First-principles data

Calculations on orthorhombic calcium hafnate with HSE yield a net magnetization of 0.00 μB/atom. Calculations on TaON (tantalum oxynitride) (space group Pca21, No. 29) with r²SCAN yield a cell volume per atom of 10.4 Å³ per atom. In the lab, TaON (P21/c) shows a volume of 10.76 Å³/atom (diffraction). With r²SCAN, we obtain for L12 FePd3 an enthalpy of formation of -0.16 eV/atom. Experiment gives it a formation enthalpy of -63.99 kJ/mol (high-temperature direct synthesis calorimetry). Calculations on ReRhSi (space group Pnma, No. 62) with r²SCAN yield an enthalpy of formation of -0.38 eV/atom. Calculations on orthorhombic dimolybdenum carbide with r²SCAN yield a density of 9.09 g/cm3, a decomposition energy (negative if stable) of -27 meV atom⁻¹, a cohesive energy of 6.42 eV/atom and a D(EF) of 0.51 per eV per atom. Experimentally, it has a density of 9.18 g/cm³ (β, orthorhombic). Experimentally, Mo2C (β, hexagonal, P63/mmc) has a cohesive energy of 7.18 eV per atom (atomization energy from thermochemical data at 298 K). Calculations on NaHg2InTe4 (space group I-42m, No. 121) with r2SCAN+rVV10 yield an enthalpy of formation of -0.41 eV/atom. With r²SCAN, we obtain for rhombohedral K2Sn2O3 a computed band-gap energy of 1.36 eV. Calculations on Ge2SiO6 (space group C2/m, No. 12) with HSE yield a computed band-gap energy of 4.61 eV.